{"formula": "AgMg2GaTe4", "sg": "I-42m", "xc": "HSE", "computed band gap Eg [eV]": 2.15}
{"formula": "Rb2Te3", "sg": "Pnma", "xc": "r²SCAN+rVV10", "crystal density [g/cm3]": 4.58, "E_compound − E_competing phases [meV per atom]": -22, "E_coh [eV/atom]": 2.69}
{"formula": "Ti2GeN", "sg": "P63/mmc", "xc": "r²SCAN", "mean atomic volume [A^3/atom]": 12.7}
{"formula": "RuIr2", "sg": "Immm", "case": "(001) surface", "xc": "r²SCAN", "γ_surf [J/m2]": 3.23}
{"formula": "(001)-oriented Y2Rh2In surface", "sg": "Immm", "xc": "r²SCAN", "workfunction [eV]": 2.70}
{"formula": "(011)-oriented Ti5Nb3 surface", "sg": "Pmm2", "case": "slab: large", "xc": "r²SCAN", "r²SCAN ΔE_ads(Cl) [eV]": -2.87}
{"formula": "Zr2Co2Ga", "sg": "P4/mbm", "xc": "r²SCAN, from the Fermi surface", "⟨ωp⟩ [eV]": 2.77}
{"formula": "Ba3Ga3N5", "sg": "C2/c", "xc": "GGA-PBEsol", "magnetic moment [μ_B/atom]": 0.00}
{"formula": "(010)-oriented InAl2Sb3 surface", "sg": "Cc", "xc": "r²SCAN", "ionization potential (IP) [eV]": 4.96}
{"formula": "6H-barium ruthenate", "xc": "r²SCAN", "maximum atomic magnetic moment μ_max [Bohr magnetons]": 1.15, "saturation magnetisation μ_0M_s [T]": 0.35, "modulus of the electron spin polarization P(EF) [%]": 100, "ferromagnetic stabilization energy relative to the lowest competing magnetic order [meV per magnetic atom]": 15, "measured": "BaRuO3 (3C cubic perovskite, Pm-3m): saturation moment per atom 0.16 μB"}
{"formula": "CoIr5", "sg": "Cmmm", "xc": "r²SCAN", "E_f [eV/atom]": 0.01}
{"formula": "(310)-oriented B2 TiRu surface", "xc": "r²SCAN", "γ_surf [J/m2]": 3.08}
{"formula": "hexagonal sodium phosphide", "xc": "HSE", "computed band gap Eg [eV]": 1.15}
{"formula": "indium monosulfide", "sg": "Pnnm", "xc": "HSE", "magnetic moment [μ_B/atom]": 0.00}
{"formula": "(12-31)-oriented Sc2Co12P7 surface", "sg": "P-6", "xc": "r²SCAN", "remark": "on the CoP2 side of (12−31), N next to Sc, H to Co", "ΔE‡_diss(NH3*, r²SCAN) [eV]": 0.71, "r2SCAN TS energy for NH3 dissociation relative to the gas-phase molecule and clean surface [eV]": -0.466}
{"formula": "(131)-oriented CaCuGe3 surface", "sg": "Cmmm", "xc": "r²SCAN", "ΔE_ads of undissociated NH3 at the r²SCAN level [eV]": -0.86}